Simulation summary

Formula; Space group; Case; Theory; Remark; Atomic volume [Å³/atom]; measured
Cr3B4; Immm; -0.8% uniaxial strain along [001]; DFT (r2SCAN); -; 8; unstrained Cr3B4 (Immm): volume = 8.20 Å³/atom (diffraction)
Hf5Sb4; No. 87; -; DFT (r2SCAN); -; 25; -
Ba2CuOsO6; I4/m; -1.5% biaxial strain in the (001) plane; DFT-PBEsol; -; 13; -
Hf5In2N3; No. 166; -; PET-OMat-S (machine-learned potential); -; 16; -
PbBiSbB2O7; No. 146; -; hybrid DFT (HSE06); -; 14; -
Sr2HfZrP4; No. 2; -; DFT-PBEsol; -; 22; -
hcp Sn; P63/mmc; -; DFT (r2SCAN); -; 27; Sn (I41/amd): volume = 27.06 Å³/atom (298 K, diffraction)
R-Nb2O5; No. 12; -2% biaxial strain in the (010) plane; DFT-PBEsol; -; 14; unstrained Nb2O5 (C2/m): volume = 14.64 Å³/atom (diffraction)
ZnWO4; C2; -; DFT-PBEsol; -; 11; ZnWO4 (P2/c): volume = 11.03 Å³/atom (diffraction)
CsLiTlBi; R3m; -; DFT-PBEsol; -; 36; -
Cu4NiAl5; P4/mmm; -; vdW-DF-C09; -; 13; -
L10 TiIr; -; +0.8% uniaxial strain along [110]; hybrid DFT (HSE06); -; 15; unstrained TiIr (P4/mmm): volume = 14.74 Å³/atom (diffraction)
ZrPd2Sb; No. 194; -; r2SCAN+rVV10; -; 18; -
TiTaFeCo; No. 216; -; EAM (force field); -; 14; -
Sc2CrPt9; No. 123; -; DFT (r2SCAN); -; 16; -
C; Fd-3m; -; DFT-PBEsol; -; 6; volume = 5.67 Å³/atom (323 K, diffraction)
AuO; No. 14; -; PET-OMat-S (machine-learned potential); -; 15; -
SnSc2Se2Te2; No. 1; -; DFT-PBEsol; -; 27; -
Cs2Hg2Br2I3Cl; No. 6; +1.6% uniaxial strain along [001]; SevenNet-0 (machine-learned potential); -; 52; -
CaCuO2; No. 65; +3% biaxial strain in the (010) plane; MACE-MPA-0 (machine-learned potential); -; 13; -
AgSe2O5; No. 15; -; rev-vdW-DF2; -; 15; -
Zr6SiP2; No. 189; -; DFT-PBEsol; -; 19; -
BiOF; R-3m; -; DFT-PBEsol; -; 15; BiOF (P4/nmm): volume = 14.57 Å³/atom (diffraction)
Ba2UCdO6; No. 225; -; DFT (r2SCAN); -; 16; -
VCu2; No. 63; -; DFT-PBEsol; -; 12; -
V2WFe2; No. 166; -; DFT (r2SCAN); doubtful; 13; -
TiSn3SSe7; No. 156; at 4 GPa; HSE06+D3(BJ); -; 22; -
AlBiTe; No. 62; -; DFT-PBEsol; -; 30; -
GdCo2Ge2; No. 139; -; DFT (r2SCAN); -; 16; -
ordered HfSe1.25S0.75; No. 6; Pm order with 54% unlike pairs; PET-OMAD-S+D3(BJ) (machine-learned potential); -; 22; -
Rh2Ga2Sn; P-3m1; -; r2SCAN+SOC; -; 17; -
RuCo3Ni; No. 160; -; DFT-PBEsol; -; 11; -